Computed values

* MgO₂Zn (space group P6̄m2), (112̄0) face, 5.3 Å thick layer: DFT-LDA computed direct band gap 2.496 eV [experiment: MgO2Zn (alloy, P63mc): band gap = 4.5 eV (film)]